Calculated properties

| Compound | Space group | System | Theory | Remark | Magnetic moment [μB/atom] | observed |
|---|---|---|---|---|---|---|
| GdCsSeS | P2/m | - | AM05+U | - | 1.75 | - |
| Al3Ir2Fe | P4/mmm | - | optB88-vdW | - | 0.00 | - |
| MgNiSn2O6 | R3 | spins ferromagnetic | DFT (LDA) | - | 0.20 | - |
| potassium cobalt trifluoride | P4/mmm | +1.5% [001] uniaxial strain | r²SCAN+rVV10 | - | 0.00 | - |
| CrGeF4 | C2/c | - | DFT (r2SCAN) | not the ground state | 0.67 | - |
| CuNi2RuFe2 | C2 | moments aligned in the same direction | HSEsol | doubtful: the run may have ended in a false, metastable or unconverged electronic or spin state | 1.19 | - |
| copper(I) ferrite | P63/mmc | 90° spin-spiral state | WC | - | 0.00 | CuFeO2 (delafossite, rhombohedral, R-3m): saturation moment per atom = 1.25 μB (powder, in a saturating field, 8 K, pulsed-field magnetization) |
| CuUSb | P63/mmc | - | hybrid DFT (HSE06) | - | 0.99 | - |